TiCr2Sc2O8 [C2/m, #12] by DFT (r2SCAN) => bulk elastic modulus 192 GPa
ilmenite NaBiO3 [R-3], (0001) surface by DFT (r2SCAN) => VBM depth below vacuum 6.0 eV
Fe2Cu2Sr3O5S2 [I4/mmm, #139] by DFT (r2SCAN) => calculated energy gap 0.9 eV
CdPb3Se4 [Pm-3m, #221], (100) facet by r2SCAN+rVV10 => surface energy per unit area 0.3 J m⁻²
Mn2K3O8 [R-3m, #166] by r2SCAN+U (remark: the magnetic order is undecided) => magnetic moment per atom 0.1 Bohr magnetons per atom
fcc Ir [Fm-3m] by DFT (r2SCAN) => atomic volume 14 Å³/atom; vs experiment: volume = 14.15 Å³/atom (diffraction)
PdNi7 [Fm-3m, #225] by DFT (r2SCAN) => formation energy per atom 0.0 eV/atom
FeBa2O3Br [P4/nmm, #129] by r2SCAN+U+rVV10 => calculated minimum direct energy gap 2.85 eV
VY2O5 [C2/c, #15] by r2SCAN+U => atomic volume 14 Å³/atom
HfMgN2 [I4_1/amd, #141] by r2SCANh => formation energy per atom -1.7 eV/atom
cobalt(III) phosphate (CoPO4) [Cc, #9] by r2SCAN+U+rVV10 => bulk elastic modulus 20 GPa
L12 Ni3Ge [Pm-3m, #221] by r2SCAN+DMFT at 600 K with a fixed double counting, paramagnetic => gap in the paramagnetic DMFT spectral function 0.0 eV, largest instantaneous local magnetic moment along one axis from DMFT 0.99 μB, DMFT long-time local moment along one axis in the paramagnetic state, maximum over sites 0.08 μB
hafnium diarsenide (HfAs2) [Pnma, #62] by DFT (r2SCAN) => atomic volume 19 Å³/atom
HfCuSiAs [P4/nmm], (102) surface by DFT (r2SCAN) => surface energy per unit area 1.4 J m⁻²
tin(IV) oxide (SnO2) [I-42d, #122] by AFQMC on cohesion (with the RPA's size correction) => cohesive energy from auxiliary-field quantum Monte Carlo 4.471 eV/atom, fraction of the cohesive energy due to electron correlation 47 %; vs experiment: SnO2 (P42/mnm): cohesive energy = 330 kcal/mol (atomization energy per formula unit)
CdSiAsP [I212121] by DFT (r2SCAN) => atomic volume 22 Å³/atom